Computed values

GdZn2 (space group P6/mmm), at 3 GPa
functional: PET-OMat-S (machine-learned potential)
volume: 20.0 Å³/atom

SnSiO4 (space group C2), +1.6% uniaxial strain along [010]
functional: LDA
volume: 15.7 Å³/atom

Ru2IrNi2Al5 (space group P4mm, no. 99), biaxially strained by +0.75% in the (001) plane
functional: MACE-MPA-0 (machine-learned potential)
volume: 13.1 Å³/atom

cobalt(II) telluride (CoTe) (space group P6_3/mmc, no. 194)
functional: SevenNet-0 (machine-learned potential)
volume: 17.5 Å³/atom

LuNbO4 (space group P-4m2), at 5 GPa
functional: PET-OMat-S (machine-learned potential)
volume: 11.1 Å³/atom

silicon (Si) (space group Pm-3m, no. 221), under 5 GPa
functional: GFN1-xTB (tight binding)
volume: 16.7 Å³/atom
measured: Si (Fd-3m) at ambient pressure: volume = 20.02 Å³/atom (298 K, diffraction)

CsRbBa2I6 (space group P4/mmm, no. 123), under 2 GPa
functional: PBEsol
volume: 52.2 Å³/atom

NiAs-type PtSb (space group P63/mmc), started as P63/mmc
functional: r2SCAN
volume: 20.9 Å³/atom
measured: volume = 20.10 Å³/atom (diffraction)

chalcopyrite copper indium diselenide, biaxially strained by +0.8% in the (100) plane
functional: LDA
volume: 24.1 Å³/atom
measured: unstrained CuInSe2 (I-42d): volume = 24.30 Å³/atom (293 K, diffraction)

theta-CuGa2 (space group P4/mmm, no. 123), uniaxial strain ∥ [110]: +1%
functional: CHGNet 0.3.0 (machine-learned potential)
volume: 16.3 Å³/atom
measured: unstrained CuGa2 (P4/mmm): volume = 15.59 Å³/atom (diffraction)

Sn2GeSi (space group P-4m2, no. 115), under 1.5 GPa
functional: PBEsol
volume: 27.0 Å³/atom

LaTa3O9 (space group C2/m)
functional: SevenNet-0 (machine-learned potential)
volume: 14.4 Å³/atom
measured: LaTa3O9 (Pnma): volume = 12.11 Å³/atom (diffraction)

BaCaNI (space group Pmm2, no. 25), under 4 GPa
functional: PBE
volume: 31.3 Å³/atom

Mg2Co3O5 (space group I-4m2, no. 119)
functional: SevenNet-0 (machine-learned potential)
volume: 12.3 Å³/atom

CaGa2 (space group P6_3/mmc, no. 194), under 0.5 GPa
functional: r2SCAN
volume: 20.8 Å³/atom

SrNi9As2P3 (space group P6_3/mmc, no. 194)
functional: PBE
volume: 13.8 Å³/atom